DFT results

## PaNbO₅ (Pbcm)
HSE06 hybrid DFT results
calculated least direct gap: 4.17 eV

## Na₃C₄S (Immm)
r2SCAN meta-GGA results
density: 2.03 g/cm³
energy above competing phases: 59 meV/atom
cohesive energy: 5.00 eV/atom
states at Fermi level: 0.19 per eV per atom

## WTe₃O₁₂ (R-3)
r2SCAN meta-GGA results
net moment: 0.00 μB/atom

## ordered W₀.₈₇₅Mo₀.₁₂₅Te₂ (Pm)
Boltzmann equation in r²SCAN+rVV10 results
remark: relaxed again to an a axis 9% shorter than its try's
mean width of the phonons, as a share of their frequency, at 300 K by the Boltzmann equation in r2SCAN: 0.70 %

## HfZr3N4 (P-3m1), spin-orbit: if heavy
the bands' velocities (r²SCAN, with PBEsol's spin-orbit correction) results
plasma energy in r2SCAN, with any correction for spin-orbit coupling: 2.03 eV

## Gd₂O₃ (Ia-3)
HSE06 hybrid DFT results
calculated least direct gap: 5.18 eV
calculated band gap with spin-orbit coupling: 5.12 eV
lab value: band gap = 5.3 eV (approximate); Gd2O3 (C2/m): optical gap = 5.1 eV (roughly, at an unstated temperature, by electron energy-loss spectroscopy, on a thinned polycrystal)

## CaAlSiO₃N (Pnma)
r2SCAN meta-GGA results
electronic permittivity by r2SCAN: 3.87

## InAlSb2 (I-42d), temperature: 300, bands: hse06, carriers: holes, doping: 19
strained cells' levels (r²SCAN, without spin-orbit coupling) results
holes' deformation potential: 1.6 eV

## Fe2Pt3 (Fdd2), (101) surface
r2SCAN meta-GGA results
surface energy: 1.85 J/m2

## LiSn₄ (P-6m2)
r2SCAN meta-GGA results
volume: 25.1 Å³/atom

## orthorhombic-I HfO2 (Pbca)
HSE06, on the structure from r²SCAN results
electronic permittivity in HSE06: 4.45
lab value: HfO2 (phase not stated): electronic permittivity = 4 (from refractive index squared)

## SrLaO₂ (I4₁/amd)
r2SCAN meta-GGA results
density: 6.31 g/cm³
energy above competing phases: 94 meV/atom
cohesive energy: 5.80 eV/atom
states at Fermi level: 0.32 per eV per atom

## Ca₃Bi₂O₈ (100) (I4₁/a)
r2SCAN meta-GGA results
surface energy: 0.88 J/m2

## ZrCdTl₂ (P4/mmm)
r2SCAN meta-GGA results
net moment: 0.00 μB/atom

## ZnNi₃O₅ (Pbcm)
r²SCAN+U results
density: 6.42 g/cm³
energy above competing phases: 92 meV/atom
states at Fermi level: 0.23 per eV per atom

## Y₅AsTe₄ (I4/mmm)
r²SCAN+rVV10 results
energy of formation: -1.63 eV/atom

## Y₅N₃S₂ (R-3m)
r2SCAN meta-GGA results
volume: 17.1 Å³/atom

## antiferrodistortive SrTiO₃ (100)
r²SCAN+rVV10 results
surface energy: 1.45 J/m2

## ErPtGa₅ (100) (P4/mmm)
r2SCAN meta-GGA results
surface energy: 0.93 J/m2

## Mg₄MnO₅ (R-3m), temperature: 300, grain: 20
Boltzmann equation in PET-OMat, on a structure that the potential relaxed and DFT didn't results
mean lattice thermal conductivity at 300 K by the Boltzmann equation in a learned potential: 13.77 W/(m K)
mean lattice thermal conductivity with one isotope of each element at 300 K by the Boltzmann equation in a learned potential: 14.65 W/(m K)
mean width of the phonons, as a share of their frequency, at 300 K by the Boltzmann equation in a learned potential: 1.35 %
share of the heat-carrying phonons' scattering that is by four-phonon collisions at 300 K by the Boltzmann equation in a learned potential: 10.1 %
free path beyond which half of the heat is carried at 300 K by the Boltzmann equation in a learned potential: 12.7 nm
mean lattice thermal conductivity in grains of 20 nm at 300 K by the Boltzmann equation in a learned potential: 8.14 W/(m K)

## Bi₂O₃ (I-43m)
r2SCAN meta-GGA results
remark: without LO-TO splitting
top optical phonon: 652 cm-1

## Bi₃S₄Cl (P2₁/m)
r2SCAN meta-GGA results
volume: 27.1 Å³/atom

## Ba3As (C2/m)
r²SCAN+rVV10 results
calculated band gap: 0.00 eV

## BaAlGe₃ (I4mm)
DFT (PBEsol) results
bulk modulus: 59 GPa

## ZnCo3Te4 (P-43m)
r2SCAN meta-GGA results
bulk modulus: 49 GPa

## Mg₂Re₂Te₅ (10-14) (R-3)
r2SCAN meta-GGA results
surface energy: 0.18 J/m2

## MgCdSn2O6 (R3), temperature: 300, bands: hse06, carriers: electrons, doping: 19
strained cells' levels (r²SCAN, without spin-orbit coupling) results
electrons' deformation potential: 5.3 eV

## CaCu₅ (P6/mmm)
DFT (PBEsol) results
volume: 14.5 Å³/atom

## AgCuIn2S4 (P21)
r2SCAN meta-GGA results
net moment: 0.00 μB/atom

## InPSe₂S₂ (P1)
r2SCAN meta-GGA results
electronic permittivity by r2SCAN: 5.97

## MgInAlGeAs₄ (I-4)
r2SCAN meta-GGA results
volume: 25.0 Å³/atom

## Mg₁₃GeO₁₂ (R-3m)
DFT (PBEsol) results
energy of formation: -2.54 eV/atom